Computed values

[PET-OMAD-S (machine-learned potential)] PbSnSe2 [P4/mmm], +1.6% biaxial strain in the (001) plane: average volume per atom = 28 Å3/atom
[r2SCAN-L] La2PtAl3 [R-3m], at a pressure of 2 GPa: average volume per atom = 21 Å3/atom
[DFT (LDA)] Sn2Bi2S5 [Cm]: average volume per atom = 25 Å3/atom
[SevenNet-0 (machine-learned potential)] Sr8RuIr3 [Pm-3m]: average volume per atom = 33 Å3/atom
[DFT-PBEsol] ordered In0.25Ga0.75Sb [P-4m2]: average volume per atom = 30 Å3/atom
[DFT (r2SCAN)] infinite-layer SrCuO2 [P4/mmm], +2.4% uniaxial deformation along [110]: average volume per atom = 13 Å3/atom
[CHGNet 0.3.0+D3(BJ) (machine-learned potential)] Cs2KMoBrF5 [I4mm], biaxial ε∥ = +3%, (001) plane: average volume per atom = 24 Å3/atom
[DFT-PBEsol] Na2CuSnCl6 [R3]: average volume per atom = 23 Å3/atom
[DFT (r2SCAN)] scheelite-type LuVO4 [I41/a]: average volume per atom = 11 Å3/atom [lab value: LuVO4 (I41/amd): volume = 12.80 Å³/atom (298 K, diffraction)]
[hybrid DFT (HSE06)] Ga4Si [I4/m]: average volume per atom = 18 Å3/atom
[GFN1-xTB (tight binding)] ordered PbSe0.5Te0.25S0.25 [Cm]: average volume per atom = 26 Å3/atom
[hybrid DFT (HSE06)] LiLaTe2 [P3m1]: average volume per atom = 35 Å3/atom
[AM05] Nb6IrAl [Pm-3]: average volume per atom = 17 Å3/atom
[rVV10] YHgO6I [P312]: average volume per atom = 14 Å3/atom
[hybrid DFT (HSE06)] MoC [Cmcm], at a pressure of 4 GPa: average volume per atom = 11 Å3/atom
[DFT (LDA)] NiCu2Al3 [P-3m1]: average volume per atom = 12 Å3/atom
[MS2] Mg2NiAu [Fm-3m]: average volume per atom = 15 Å3/atom
[DFT-PBEsol] wurtzite AlAs [P63mc]: average volume per atom = 23 Å3/atom [lab value: AlAs (F-43m): volume = 22.67 Å³/atom (diffraction)]
[hybrid DFT (HSE06)] ScInAlN3 [P3m1], biaxial ε∥ = +2%, (0001) plane: average volume per atom = 11 Å3/atom
[DFT-PBEsol] HfGeO4 [I41/a], biaxial ε∥ = +1.2%, (001) plane: average volume per atom = 10 Å3/atom [lab value: unstrained HfGeO4 (I41/a): volume = 10.34 Å³/atom (diffraction)]
[r2SCAN+rVV10] Sn2ZrS4Te2 [P3m1]: average volume per atom = 26 Å3/atom
[AM05] LaAuCdSb2 [P3m1]: average volume per atom = 29 Å3/atom
[PET-OMat-S (machine-learned potential)] Al7P3As2Sb2 [R3m]: average volume per atom = 24 Å3/atom
[HISS] Y2In2GaN5 [R-3m]: average volume per atom = 12 Å3/atom